Compound; Space group; Case; Method; Remark; Result; expt.
PVS2Se2; P3m1; -; PBE+D3(BJ); -; magnetic moment 0.14 μB per atom; -
rhombohedral Zr₅CN₄; R-3m; -; GGA-PBEsol; -; V/N 12.1 Å³ per atom; -
rhombohedral ordered In₀.₇₅Ga₀.₂₅Se₀.₅S₀.₅; R3m; under biaxial strain of +2.4% in the (0001) plane; r²SCAN+D3(BJ); -; "cell parameter a 3.962 angstrom; unit-cell parameter c 48.35 angstrom; calculated density 4.822 g/cm3; mean nearest-neighbour distance 2.564 angstrom; shortest Ga–neighbor distance in the first coordination shell 2.456 angstrom; d_max from Ga to its first coordination shell 2.625 angstrom"; -
B2 CoTi; Pm-3m; -; GGA-PBE; -; "average DOS within approximately ±0.2 eV of the Fermi level 0.893 states/eV per atom; mean carrier speed at the Fermi energy 3.474 10⁵ m/s; spin polarization around the Fermi energy 44.05 %; Hill-averaged shear modulus GH 68.95 GPa; VRH Young's modulus 181.7 GPa; elastic tensor component C11 259.1 GPa"; shear modulus = 54 GPa, Young's modulus = 143 GPa, C11 = 203 GPa (rectangular parallelepiped resonance)
monoclinic CoRu; P2/m; -; LDA; -; "average DOS within approximately ±0.2 eV of the Fermi level 1.354 states/eV per atom; largest atomic spin magnetic moment 0.000 μ_B"; -
α-quartz-type FePO4; P3121; -1% biaxial strain in the (11-20) plane; PBE0; not the ground state; calculated Eg 4.80 eV; -
cubic SnPdMgLi; F-43m; -; MACE-MPA-0 (machine-learned potential); -; V/N 17.2 Å³ per atom; volume = 16.54 Å³/atom (diffraction)
cubic MoSi₂ (molybdenum disilicide); Fm-3m; -; PBE+D2; -; "Fermi-level density of states 0.766 states/eV per atom; mean carrier speed at the Fermi energy 4.287 10⁵ m/s; E − E(P6222) 877.5 meV per atom"; -
CsKNiF6; F-43m; -; GGA-PBE; "doubtful; without LO-TO splitting"; ω_max(Γ) 601 cm⁻¹; -
CaCu5-type Co₅La; P6/mmm; under biaxial strain of -1% in the (0001) plane; GGA-PBEsol; -; "average DOS within approximately ±0.2 eV of the Fermi level 1.504 states/eV per atom; spin polarization around the Fermi energy -80.26 %; largest atomic spin magnetic moment 1.528 μ_B; ΔE vs. the undeformed cell 1.419 meV per atom; mean biaxial stress (tension positive) -1.973 GPa"; unstrained Co5La (P6/mmm): ordered moment = 1.6 μB (for Co, 293 K, time-of-flight neutron powder diffraction)
MnPdPtCo; P4mm; -; LDA; -; magnetic moment 1.37 μB per atom; -
trigonal AlGa₅N₅P; P3m1; -; LDA; doubtful: it includes the strain energy of another functional's geometry; E_f -0.75 eV atom⁻¹; -
tetragonal ordered AgGa₀.₅In₀.₅Te₂; I-4; -; LDA; -; "calculated density 6.274 g/cm3; mean nearest-neighbour distance 2.656 angstrom; cell parameter a 6.253 angstrom; unit-cell parameter c 12.33 angstrom; mean bond length between the In site and its 4 nearest neighbours 2.771 angstrom"; -
monoclinic ordered PbS₀.₂₅Se₀.₇₅; Pm; under 2 GPa; rev-vdW-DF2; -; V/N 27.6 Å³ per atom; -
CaCl2-type platinum dioxide; -; under biaxial strain of +2.4% in the (001) plane; r²SCAN; -; calculated minimum direct energy gap 0.964 eV; -
Na2NiO2; Cmc21; -; GGA-PBEsol; -; calculated Eg 0.80 eV; -